Simulation summary

OFR2 run on NiCr4AgSe8 (F-43m) (remark: doubtful) finished: net magnetization = 0.7 Bohr magnetons per atom
SCAN+rVV10 run on SnRu2Ba (R-3m) finished: E_form = 0.0 eV/atom
r²SCAN+D3(BJ) run on Al2CaC2 (P-3m1) finished: volume per atom = 13 Å³ per atom
HSE06 run on TiPdP (P-62m), on the lattice of ScPdP finished: computed E_gap = 0.0 eV
HSE06 run on Al2GaP3 (Imm2), +2% uniaxial strain along [100], other dimensions held finished: computed Eg (direct) = 2.690 eV
GW (G0W0 from r²SCAN) run on orthorhombic CaZrO3 (Pnma) finished: computed Eg (direct) = 5.867 eV
rSCAN run on MgZrN2 (R-3m) finished: volume per atom = 11 Å³ per atom
HSE06 run on MgNaSb (P4/nmm) finished: computed E_gap = 1.6 eV
HSE06 run on chalcopyrite silver indium ditelluride, at 2 GPa finished: computed E_gap = 1.1 eV [experiment: AgInTe2 (I-42d) at ambient pressure: band gap 0.95 eV (photoconductivity)]
HSE06 run on Ba4GeP (P4/mmm), +3.6% shear strain between [110] and [001] (remark: without LO-TO splitting) finished: highest-frequency Γ mode without LO–TO splitting = 186 cm-1
LMBJ run on CdAu2SiSe4 (I-42m) finished: hole effective mass (harmonic mean over directions) = 0.185 mₑ
PBEsol run on Ag4Al3 (Immm), -1% biaxial strain in the (001) plane finished: minimum optical phonon frequency ω_min at the Γ point (imaginary modes negative) = 59.11 cm-1
PET-OMAD-S (machine-learned potential) run on Pb2Ge3Si3 (Pm) finished: Debye temperature from elastic constants = 240.2 K
rVV10 run on ScClI2 (C2/m) finished: compression modulus = 14 GPa
r²SCAN+SOC run on MoZr5C2N4 (P-6m2) finished: volume per atom = 12 Å³ per atom
r²SCAN run on TaCoRh (C2/m) finished: computed E_gap = 0.0 eV